rhombohedral In2Al3NP4 in R3m / GFN1-xTB (tight binding) (remark: without LO-TO splitting) / highest phonon wavenumber at q = 0 (without LO–TO splitting) 520 1/cm
simple cubic Sn / DFT-PBEsol / V/N 28 Å^3/atom; vs measured: Sn (I41/amd): volume = 27.06 Å³/atom (298 K, diffraction)
trigonal intermetallic NiAgCuAl5 in P3m1 / PBEsol+DMFT / largest local d moment surviving at long times in the paramagnet 0.008 μ_B / max. d-shell μ_inst 0.931 μ_B / mass enhancement factor 1.018
AgNCO in Cmcm, at 8 GPa / rev-vdW-DF2 / V/N 12 Å^3/atom
monoclinic ZrTeS4 in P2/m / rev-vdW-DF2 / modulus of rigidity (Hill average) 22.92 GPa / E_Hill 56.27 GPa / polycrystalline Poisson's ratio ν (Hill average) 0.227
orthorhombic intermetallic Ba6Zn2HgIn3 in Immm, +6.75% shear strain between [010] and [100] / DFT-r2SCAN / average distance from each atom to its closest neighbor 3.510 Å / minimum distance from In to its nearest neighbors 3.529 Å / maximum first-shell bond length around indium 3.737 Å
NaSnF2Cl in P21/m / PET-MAD-S 1.6 (machine-learned potential) / incompressibility 28 GPa
Sr4SSe3 in P4/mmm / CAM-B3LYP / theoretical minimum direct band gap 6.015 eV